DFT results

Crystal  Symmetry  Case  Theory  Remark  Result  measured
Ag₄Al  No. 166  -  DFT-LDA  -  electronic density of states near the Fermi level (within about 0.4 eV) 0.289 states/eV per atom  -
Mo₆C₅  No. 12  P at the C position (site 2 of 3), 1 out of 15  DFT (PBEsol)  -  electronic density of states near the Fermi level (within about 0.4 eV) 0.581 states/eV per atom  -
Cd₂SnS₂Se  No. 107  Ag at the Sn position, 1 out of 5  r2SCAN meta-GGA  -  electronic density of states near the Fermi level (within about 0.4 eV) 0.148 states/eV per atom  -
platinum digermanide  No. 58  neutral Pt on the Ge site, 24-atom simulation cell  WC  -  electronic density of states near the Fermi level (within about 0.4 eV) 0.410 states/eV per atom  -
beta-cobalt metal  -  -  DFT (PBE)  -  electronic density of states near the Fermi level (within about 0.4 eV) 1.115 states/eV per atom; spin polarisation near the Fermi level -64.16 %; maximum spin magnetic moment on a single atom 1.701 μ_B  Co (cubic close-packed (fcc), nanocrystalline, Fm-3m): ordered moment = 1.8 μB (film, 21.6 nm, for Co, 300 K, SQUID magnetometry)
Ta₂WTiSi₄  No. 25  -  r2SCAN meta-GGA  -  electronic density of states near the Fermi level (within about 0.4 eV) 0.446 states/eV per atom  -
BaMg₂Sb₂  No. 129  -  DFT (PBEsol)  -  electronic density of states near the Fermi level (within about 0.4 eV) 0.370 states/eV per atom  -
Sc₂YN₃  No. 164  neutral Y vacancy, 24-atom simulation cell  DFT (PBEsol)  -  electronic density of states near the Fermi level (within about 0.4 eV) 0.352 states/eV per atom  -
SnSi₄Ge₃C₂  No. 44  -  revPBE  -  electronic density of states near the Fermi level (within about 0.4 eV) 0.148 states/eV per atom  -
Si₇C  No. 215  -  DFT-LDA  -  electronic density of states near the Fermi level (within about 0.4 eV) 0.076 states/eV per atom  -
Ag₅Pb₂O₆  No. 162  Sn at the Pb position, 1 out of 4  DFT-LDA  -  electronic density of states near the Fermi level (within about 0.4 eV) 0.124 states/eV per atom  -
LaIrGe₃  No. 107  neutral La vacancy, 25-atom simulation cell  DFT (PBE)  -  electronic density of states near the Fermi level (within about 0.4 eV) 0.359 states/eV per atom  -
rock-salt nickelous oxide  -  neutral Ni vacancy, 32-atom simulation cell  DFT (PBEsol)  -  electronic density of states near the Fermi level (within about 0.4 eV) 0.852 states/eV per atom; spin polarisation near the Fermi level -16.26 %  -
WC-type hafnium monosulfide  -  -  DFT (PBE)  -  electronic density of states near the Fermi level (within about 0.4 eV) 0.118 states/eV per atom  -
TiO  Pm-3m  -  GFN1-xTB (tight binding)  -  electronic density of states near the Fermi level (within about 0.4 eV) 1.513 states/eV per atom  -
Ru₂CoPt₄Ge₂Si₂  No. 156  -  MS2  -  electronic density of states near the Fermi level (within about 0.4 eV) 0.539 states/eV per atom  -
NaCu₄S₂O₂  No. 156  -  SCAN  -  electronic density of states near the Fermi level (within about 0.4 eV) 0.329 states/eV per atom  -
Mn₃VAl₂B₄  No. 8  -  DFT (PBEsol)  -  electronic density of states near the Fermi level (within about 0.4 eV) 0.597 states/eV per atom; ΔH_mix relative to Mn₂AlB₂ (Cmmm) and V₂AlB₂ (Cmmm) -6.246 meV/atom  -
Nb₄WCN₄  No. 156  P at the N position (site 2 of 4), 1 out of 16  DFT (PBE)  -  electronic density of states near the Fermi level (within about 0.4 eV) 0.234 states/eV per atom  -
W₂MoN₃  No. 187  Se at the N position (next to 6 W), doped at 1 in 12, biaxially strained by +2% in the (0001) plane  r2SCAN meta-GGA  -  electronic density of states near the Fermi level (within about 0.4 eV) 0.491 states/eV per atom  -
AlB2-type ZrB2  P6/mmm  -  PW91  -  electronic density of states near the Fermi level (within about 0.4 eV) 0.097 states/eV per atom  -
HfTiSe₄  -  sheet  AM05  doubtful  electronic density of states near the Fermi level (within about 0.4 eV) 0.184 states/eV per atom  -
KAg3H2N2  R3m  -  r2SCAN meta-GGA  doubtful  electronic density of states near the Fermi level (within about 0.4 eV) 0.219 states/eV per atom  -
Pb₃SiC₂  -  neutral Pb on the Si site in a sheet, 24-atom simulation cell  DFT (PBE)  -  electronic density of states near the Fermi level (within about 0.4 eV) 0.292 states/eV per atom  -